DFT results

- Ca7Ge2Bi2 [R-3m]: HSE computed lowest direct bandgap 1.36 eV
- In3GaO6 [Ia-3]: HSE computed lowest direct bandgap 2.87 eV, computed band gap including spin-orbit coupling 2.79 eV, density 6.94 g/cm^3, energy relative to the most stable decomposition products 45 meV/atom
- TmHO [Pnma]: HSE (remark: 4f levels left out) computed lowest direct bandgap 4.71 eV, computed band gap including spin-orbit coupling 4.00 eV
- NaLiYScSeS3 [R3m]: HSE computed lowest direct bandgap 3.30 eV
- CoFeSe2 [P-4m2]: HSEsol computed lowest direct bandgap 2.63 eV, computed band gap including spin-orbit coupling 2.47 eV, density 5.09 g/cm^3, energy relative to the most stable decomposition products -29 meV/atom
- Al2WO6 [P42/mnm]: HSE computed lowest direct bandgap 3.14 eV, density 6.43 g/cm^3
- CsAgSiTe3 [P213]: r²SCAN computed lowest direct bandgap 1.85 eV
- HgAl2Sb2Te [Imm2]: HSE computed lowest direct bandgap 1.47 eV
- half-Heusler ScNiSb: HSE computed lowest direct bandgap 1.55 eV
- Ag2Zn2SiO5 [C2]: HSE computed lowest direct bandgap 2.03 eV
- CsAlTe2 [C2/c]: HSE computed lowest direct bandgap 2.87 eV
- Sr2Te7O16 [P1]: HSE computed lowest direct bandgap 4.26 eV, computed band gap including spin-orbit coupling 4.01 eV
- LiHgAsS4 [I-4]: r2SCAN+rVV10 computed lowest direct bandgap 2.18 eV
- Fe5B2N2F10 [P21]: r2SCAN+U computed lowest direct bandgap 2.62 eV
- AgCuO3 [Cc]: HSE computed lowest direct bandgap 1.88 eV, density 6.40 g/cm^3, energy relative to the most stable decomposition products 322 meV/atom
- AgNpO4 [P21/c]: HSE computed lowest direct bandgap 2.51 eV, computed band gap including spin-orbit coupling 2.04 eV
- FeSnO3F [Amm2]: r2SCAN+U computed lowest direct bandgap 2.80 eV, computed band gap including spin-orbit coupling 2.76 eV
- Lu2O3 [C2/m]: PBE0 computed lowest direct bandgap 6.38 eV, density 9.36 g/cm^3, energy relative to the most stable decomposition products 100 meV/atom [observed: Lu2O3 (Ia-3): band gap = 5.5 eV (optical edge); Lu2O3 (bixbyite, Ia-3): density = 9.426 g/cm³]
- In4SeS3 [P63/mmc]: HSE computed lowest direct bandgap 1.57 eV
- CsCuZnTe2 [I-4m2]: HSE computed lowest direct bandgap 1.71 eV, density 5.61 g/cm^3, energy relative to the most stable decomposition products 3 meV/atom
- Pb2DyTaO6 [P21/c]: HSE (remark: 4f levels left out) computed lowest direct bandgap 3.94 eV
- CsRb2TaTe4 [Pnma]: HSE computed lowest direct bandgap 2.21 eV
- FeSbO3 [Cmc21]: r2SCAN+U computed lowest direct bandgap 2.42 eV
- Na9Sr(CN2)5(N3) [P4/mmm]: HSE computed lowest direct bandgap 4.12 eV
- ZnBe2S3 [Imm2]: HSE computed lowest direct bandgap 4.10 eV, density 3.11 g/cm^3, energy relative to the most stable decomposition products 23 meV/atom
- NaF [P63/mmc]: r2SCANh computed lowest direct bandgap 8.27 eV, density 2.89 g/cm^3, energy relative to the most stable decomposition products 46 meV/atom [observed: NaF (NaCl structure, Fm-3m): band gap = 11.6 eV; NaF (rock salt, Fm-3m): density = 2.804 g/cm³ (X-ray density)]
- Sc6O4Se5 [C2/m]: HSE computed lowest direct bandgap 2.28 eV
- CuHg2AlSe4 [I-42m]: HSE computed lowest direct bandgap 0.90 eV, density 6.58 g/cm^3, energy relative to the most stable decomposition products 14 meV/atom
- LuTaO4 [I41md]: HSE computed lowest direct bandgap 5.27 eV, computed band gap including spin-orbit coupling 4.95 eV, density 9.08 g/cm^3, energy relative to the most stable decomposition products 75 meV/atom [observed: LuTaO4 (phase not stated): density = 9.75 g/cm³]
- K4Pt3S5 [P63/mcm]: HSE computed lowest direct bandgap 2.58 eV
- orthorhombic MgSiN2 [Pna21]: r2SCAN+rVV10 computed lowest direct bandgap 5.18 eV [observed: MgSiN2 (Pna21): smallest direct gap = 6.35 eV (film, optical transmittance)]
- Na2In2Bi2Sb5As [Pmn21]: HSE computed lowest direct bandgap 0.78 eV